First-principles data

r²SCAN gives Ag6CaF12 in #1 (remark: may be too low, without LO-TO splitting) a highest phonon frequency of 493 cm-1. r²SCAN gives Ba2CuP2O8 in #12 a highest phonon frequency of 1155 cm-1, a highest longitudinal phonon frequency at gamma of 1148 cm-1, a mean phonon frequency of 430 cm-1, a Debye temperature of the mean phonon frequency of 825 K, a widest phonon gap of 287 cm-1 and a zero point energy of 80.0 meV/atom. r²SCAN gives Fe2BaP2 in #139 (remark: may be too low, without LO-TO splitting) a highest phonon frequency of 355 cm-1. r²SCAN gives TaMg2LaN4 in #31 a highest phonon frequency of 844 cm-1, a highest longitudinal phonon frequency at gamma of 844 cm-1, a mean phonon frequency of 367 cm-1, a Debye temperature of the mean phonon frequency of 703 K, a widest phonon gap of 55 cm-1 and a zero point energy of 68.2 meV/atom. r²SCAN+U predicts that NiCu2SiO5 in #12 has a highest phonon frequency of 1017 cm-1, a highest longitudinal phonon frequency at gamma of 1001 cm-1, a mean phonon frequency of 405 cm-1, a Debye temperature of the mean phonon frequency of 776 K, a widest phonon gap of 188 cm-1 and a zero point energy of 75.3 meV/atom. r²SCAN+U predicts that LuCrO3 in Pnma has a highest phonon frequency of 704 cm-1, a mean phonon frequency of 367 cm-1, a Debye temperature of the mean phonon frequency of 704 K, a widest phonon gap of 66 cm-1, a zero point energy of 68.2 meV/atom and an isochoric specific heat at 298 K of 0.343 J/(g K). r²SCAN+U gives kagome-staircase V2Ni3O8 a highest phonon frequency of 928 cm-1, a highest longitudinal phonon frequency at gamma of 928 cm-1, a mean phonon frequency of 394 cm-1, a Debye temperature of the mean phonon frequency of 755 K, a widest phonon gap of 154 cm-1 and a zero point energy of 73.2 meV/atom. r²SCAN+U gives monoclinic CrBiO3 a highest phonon frequency of 693 cm-1, a mean phonon frequency of 328 cm-1, a Debye temperature of the mean phonon frequency of 629 K, a widest phonon gap of 28 cm-1, a zero point energy of 61.0 meV/atom and an isochoric specific heat at 298 K of 0.319 J/(g K). r²SCAN gives BaGaAlO4 in C2 a highest phonon frequency of 902 cm-1, a highest longitudinal phonon frequency at gamma of 893 cm-1, a mean phonon frequency of 371 cm-1, a Debye temperature of the mean phonon frequency of 713 K, a widest phonon gap of 41 cm-1 and a zero point energy of 69.1 meV/atom. r²SCAN+rVV10 predicts that IO2F in #19 has a highest phonon frequency of 856 cm-1, a highest longitudinal phonon frequency at gamma of 856 cm-1, a mean phonon frequency of 324 cm-1, a Debye temperature of the mean phonon frequency of 621 K, a widest phonon gap of 90 cm-1 and a zero point energy of 60.2 meV/atom. r²SCAN+U+rVV10 predicts that FeOF3 in #2 has a highest phonon frequency of 1611 cm-1, a mean phonon frequency of 306 cm-1, a Debye temperature of the mean phonon frequency of 587 K, a widest phonon gap of 940 cm-1, a zero point energy of 56.9 meV/atom and an isochoric specific heat at 298 K of 0.796 J/(g K). r²SCAN+rVV10 gives BaYAgS3 in C2/m a highest phonon frequency of 311 cm-1 and a highest longitudinal phonon frequency at gamma of 310 cm-1. r²SCAN predicts that GaCa3P3 in #64 has a highest phonon frequency of 365 cm-1, a highest longitudinal phonon frequency at gamma of 365 cm-1, a mean phonon frequency of 196 cm-1, a Debye temperature of the mean phonon frequency of 375 K, a widest phonon gap of 9 cm-1 and a zero point energy of 36.4 meV/atom. r²SCAN predicts that GaScMnS4 in #62 has a highest phonon frequency of 416 cm-1, a highest longitudinal phonon frequency at gamma of 416 cm-1, a mean phonon frequency of 211 cm-1, a Debye temperature of the mean phonon frequency of 405 K, a widest phonon gap of 10 cm-1 and a zero point energy of 39.2 meV/atom. r²SCAN gives Na4P3 in #63 a highest phonon frequency of 480 cm-1, a mean phonon frequency of 182 cm-1, a Debye temperature of the mean phonon frequency of 349 K, a widest phonon gap of 128 cm-1, a zero point energy of 33.9 meV/atom and an isochoric specific heat at 298 K of 0.875 J/(g K). r²SCAN predicts that Ir7Sc4Ge6 in #229 has a highest phonon frequency of 288 cm-1, a mean phonon frequency of 169 cm-1, a Debye temperature of the mean phonon frequency of 324 K, a widest phonon gap of 0 cm-1, a zero point energy of 31.4 meV/atom and an isochoric specific heat at 298 K of 0.203 J/(g K). r²SCAN gives SnDy2S5 in #55 a highest phonon frequency of 351 cm-1, a highest longitudinal phonon frequency at gamma of 351 cm-1, a mean phonon frequency of 195 cm-1, a Debye temperature of the mean phonon frequency of 374 K, a widest phonon gap of 0 cm-1 and a zero point energy of 36.2 meV/atom. r²SCAN gives hexagonal InNi3 a highest phonon frequency of 267 cm-1, a mean phonon frequency of 174 cm-1, a Debye temperature of the mean phonon frequency of 333 K, a widest phonon gap of 0 cm-1, a zero point energy of 32.3 meV/atom and an isochoric specific heat at 298 K of 0.322 J/(g K). Experimentally, it has a Debye temperature of 297 K (single crystal, calorimetric, low-temperature specific heat). r²SCAN+U predicts that NaNi(SO4)F in C2/c has a highest phonon frequency of 1191 cm-1, a highest longitudinal phonon frequency at gamma of 1191 cm-1, a mean phonon frequency of 434 cm-1, a Debye temperature of the mean phonon frequency of 832 K, a widest phonon gap of 344 cm-1 and a zero point energy of 80.7 meV/atom. r²SCAN+U gives CrTmTeO6 in #163 a highest phonon frequency of 750 cm-1, a mean phonon frequency of 398 cm-1, a Debye temperature of the mean phonon frequency of 764 K, a widest phonon gap of 64 cm-1, a zero point energy of 74.1 meV/atom and an isochoric specific heat at 298 K of 0.365 J/(g K). r²SCAN gives Na2CaP2O7 in P-1 a highest phonon frequency of 1206 cm-1, a highest longitudinal phonon frequency at gamma of 1206 cm-1, a mean phonon frequency of 446 cm-1, a Debye temperature of the mean phonon frequency of 856 K, a widest phonon gap of 131 cm-1 and a zero point energy of 83.0 meV/atom. r²SCAN+rVV10 gives Sr3Ba3As4P2 in #189 a highest phonon frequency of 364 cm-1, a mean phonon frequency of 129 cm-1, a Debye temperature of the mean phonon frequency of 247 K, a widest phonon gap of 117 cm-1, a zero point energy of 24.0 meV/atom and an isochoric specific heat at 298 K of 0.278 J/(g K). r²SCAN+rVV10 gives La2Cl5 in #11 a highest phonon frequency of 261 cm-1, a highest longitudinal phonon frequency at gamma of 248 cm-1, a mean phonon frequency of 152 cm-1, a Debye temperature of the mean phonon frequency of 292 K, a widest phonon gap of 9 cm-1 and a zero point energy of 28.3 meV/atom. r²SCAN gives SnGe3 in #115 (remark: may be too low, without LO-TO splitting) a highest phonon frequency of 267 cm-1. r²SCAN+rVV10 predicts that Ca6S5 in #12 has a highest phonon frequency of 325 cm-1, a highest longitudinal phonon frequency at gamma of 325 cm-1, a mean phonon frequency of 197 cm-1, a Debye temperature of the mean phonon frequency of 377 K, a widest phonon gap of 0 cm-1 and a zero point energy of 36.6 meV/atom. r²SCAN+rVV10 predicts that BaLu2Te4 in Pnma has a highest phonon frequency of 172 cm-1, a highest longitudinal phonon frequency at gamma of 172 cm-1, a mean phonon frequency of 96 cm-1, a Debye temperature of the mean phonon frequency of 183 K, a widest phonon gap of 0 cm-1 and a zero point energy of 17.8 meV/atom. r²SCAN+rVV10 gives Cr4MnZnTe8 in #216 (remark: may be too low, without LO-TO splitting) a highest phonon frequency of 257 cm-1. r²SCAN+rVV10 predicts that Si2TeSe3 in #8 has a highest phonon frequency of 497 cm-1, a mean phonon frequency of 204 cm-1, a Debye temperature of the mean phonon frequency of 391 K, a widest phonon gap of 95 cm-1, a zero point energy of 37.9 meV/atom and an isochoric specific heat at 298 K of 0.318 J/(g K). r²SCAN predicts that CuHg2GaS4 in I-4 (remark: may be too low, without LO-TO splitting) has a highest phonon frequency of 354 cm-1. r²SCAN gives Co3Al3Si4 in Im-3m a highest phonon frequency of 450 cm-1, a mean phonon frequency of 271 cm-1, a Debye temperature of the mean phonon frequency of 520 K, a widest phonon gap of 0 cm-1, a zero point energy of 50.4 meV/atom and an isochoric specific heat at 298 K of 0.579 J/(g K). r²SCAN+rVV10 gives La4N2Te3 in #62 a highest phonon frequency of 555 cm-1, a mean phonon frequency of 173 cm-1, a Debye temperature of the mean phonon frequency of 331 K, a widest phonon gap of 90 cm-1, a zero point energy of 32.1 meV/atom and an isochoric specific heat at 298 K of 0.214 J/(g K). r²SCAN+U predicts that SnZrCrO6 in #102 has a highest phonon frequency of 782 cm-1, a mean phonon frequency of 372 cm-1, a Debye temperature of the mean phonon frequency of 714 K, a widest phonon gap of 0 cm-1, a zero point energy of 69.2 meV/atom and an isochoric specific heat at 298 K of 0.472 J/(g K).